Crystal  Space group  System  measured  Functional  Remark  Result
Fe2Cu4SeS3  Cm  -  -  DFT-PBEsol  -  cell volume per atom 13.2 Å3/atom
C$_{6}$H$_{6}$FNO  P2$_{1}$  -  -  HSE06+D3(BJ)  -  cell volume per atom 10.5 Å3/atom
ordered Zr$_{0.5}$Ti$_{0.5}$S$_{0.5}$Se$_{1.5}$  Pm  +1.5% uniaxial strain along [001]  -  DFT-HSE06  -  calculated energy band gap 0.51 eV
CsMnBiCl6  P312  -  -  DFT-PBEsol  -  polycrystalline shear modulus in the Voigt-Reuss-Hill approximation 5.38 GPa; Young's modulus (Voigt–Reuss–Hill average) 14.45 GPa; elastic tensor component C$_{11}$ 28.70 GPa; elastic tensor component C$_{12}$ 16.91 GPa; elastic tensor component C$_{13}$ 11.04 GPa; elastic tensor component C$_{33}$ 15.07 GPa
SrBa$_{2}$Sb$_{2}$  P$\bar{3}$m1  -  -  EV93  -  calculated energy band gap 0.50 eV
FeRu4In5  P4/mmm  at 10 GPa  -  DFT-PBEsol  -  volumetric strain -5.155 %
Ga3In2P2Sb3  I-4m2  -  -  DFT-r2SCAN  -  calculated energy band gap 0.00 eV
Co$_{5}$IrMo$_{2}$  Amm2  -  -  DFT (LDA)  doubtful: it includes the strain energy of another functional's geometry  heat of formation -0.16 eV/atom
orthorhombic BeSiN$_{2}$  Pna2$_{1}$  -1% biaxial strain in the (010) plane  -  TASK  -  harmonic average of the effective mass of holes over crystal directions 0.854 m0
ordered InP$_{0.8}$Sb$_{0.2}$  I$\bar{4}$m2  +1.5% uniaxial strain along [001]  -  DFT-PBEsol  -  ΔE vs. the undeformed cell 0.963 meV per atom; axial stress under uniaxial loading (tensile positive) 0.776 GPa
Nb$_{2}$SrO$_{6}$  Pmma  -  Nb2SrO6 (P21/c): band gap 4.18 eV (powder, UV-vis diffuse reflectance absorption edge)  DFT-HSE06  -  calculated minimum direct band gap 3.961 eV; median optical transition energy 7.891 eV
SrRh4P3  P4/mmm  -  -  MACE-MPA-0 (machine-learned potential)  -  polycrystalline shear modulus in the Voigt-Reuss-Hill approximation 38.41 GPa; Young's modulus (Voigt–Reuss–Hill average) 100.8 GPa; elastic tensor component C$_{11}$ 205.4 GPa; elastic tensor component C$_{12}$ 93.63 GPa; elastic tensor component C$_{13}$ 49.87 GPa; elastic tensor component C$_{33}$ 92.09 GPa
ZnPbSSe  R3m  -  -  DFT-r2SCAN  -  cell volume per atom 27.8 Å3/atom
ReWSeS$_{3}$  -  freestanding sheet  -  PET-OMat-S (machine-learned potential)  -  heat of formation -0.55 eV/atom
CsCdZn3As3  Pmm2  -  -  DFT-HSE06  -  calculated minimum direct band gap 0.687 eV; median optical transition energy 4.118 eV
Mo$_{3}$Se$_{2}$Te$_{4}$  P$\bar{6}$m2  -  -  DFT-HSE06  doubtful: it includes the strain energy of another functional's geometry  heat of formation -0.43 eV/atom
ordered GeS$_{0.25}$Se$_{0.75}$  Cmmm  -  -  PET-OMat-S (machine-learned potential)  -  incompressibility 54 GPa
TlHf$_{2}$C MAX phase  -  +3% uniaxial strain along [0001]  -  PET-OMAD-S (machine-learned potential)  -  cell volume per atom 17.7 Å3/atom
W2Pd2AgAu  Imma  at 4 GPa  -  DFT-r2SCAN  -  lattice parameter a 3.902 angstrom; lattice parameter b 3.904 angstrom; lattice constant c 24.68 angstrom; mass per unit volume 15.64 g/cm^3; average nearest-neighbor distance 2.730 angstrom; minimum first-shell coordination distance d$_{min}$ of Au 2.760 angstrom
Mg$_{2}$Pt$_{3}$Fe  P4/mmm  -  -  SOGGA  -  density of states within about 0.2 eV of the Fermi energy 0.761 states/eV per atom; spin polarisation of the electronic states near the Fermi level -58.37 %; maximum local spin moment 3.119 Bohr magnetons
Ag$_{2}$SrSeTe  P3m1  -  -  PET-OMAD-S (machine-learned potential)  -  incompressibility 48 GPa
CH$_{3}$F  P2$_{1}$/c  -  -  DD-RSH-CAM  -  calculated minimum direct band gap 13.37 eV
ZrTa6C7  C2/m  -  -  PET-MAD-S 1.6 (machine-learned potential)  -  frequency of the lowest Γ-point optical mode (negative values denote imaginary frequencies) 78.09 cm⁻¹
WTa2S2Se4  Cm  -  -  r²SCAN+D3(BJ)  doubtful: the gap is so narrow that the bands may be crossed or inverted  calculated energy band gap 0.12 eV